Computed values

Task: estimate the r2SCAN with HSE06 band edges result for As on Ge's site in BaGe2 (space group Pnma) (site 4c at 0.2 0.25 0.46, in the growth that favours it most) (remark: further charges may be stable).
Answer: formation energy with Fermi level in mid gap 0.43 eV

Task: estimate the r2SCAN result for Ge1 N1 Ti2 (space group P6₃/mmc, #194).
Answer: energy of formation -1.3 eV/atom

Q: What does r2SCAN+rVV10 with HSE06 band edges give for iron incorporated on the yttrium sublattice (FeY) in Se2 Te1 Y2 (space group Immm, #71) (growth conditions giving the lowest defect formation energy)?
A: The formation energy with Fermi level at valence band top (charge +3) is 2.29 eV, the formation energy with Fermi level at valence band top (charge +1) is 1.63 eV, the formation energy with Fermi level at valence band top (charge 0) is 1.75 eV, the formation energy with Fermi level at valence band top (charge -1) is 2.71 eV, the formation energy with Fermi level at valence band top (charge -2) is 4.91 eV and the formation energy with Fermi level at valence band top (charge -3) is 7.79 eV.

Task: estimate the r2SCAN result for the (100) surface plane of half-Heusler ScPdSb (space group F4̄3m, #216) (terminated by a half layer of Pd over ScSb).
Answer: work function 3.6 eV

Task: estimate the r2SCAN with HSE06 band edges result for aluminum incorporated on the silicon sublattice (AlSi) in B6 Ba3 O16 Si2 (space group P1̄, #2) (remark: further charges may be stable).
Answer: emission width at 300 K (electron capture at charge 0) 0.88 eV

Q: What does r2SCAN with HSE06 band edges give for fluorine incorporated on the sulfur sublattice (FS) in Cu1 In1 S1 Se1 (space group Cc, #9) (growth conditions giving the lowest defect formation energy)?
A: The formation energy with Fermi level at valence band top (charge +1) is 0.48 eV, the formation energy with Fermi level at valence band top (charge 0) is 1.47 eV and the formation energy with Fermi level at valence band top (charge -1) is 2.61 eV.

Q: What does RPA+ on r2SCAN's orbitals give for interstitial vanadium diffusion in diamond-cubic carbon (1+ charge state)?
A: The migration barrier (in all three dimensions) is 3.13 eV.

Experiment gives Co6 Mg1 P4 (P-6m2) a volume of 11.62 Å³/atom (diffraction).
Q: What does r2SCAN give for Co6 Mg1 P4 (space group P6̄m2, #187)?
A: The volume is 11 Å³/atom.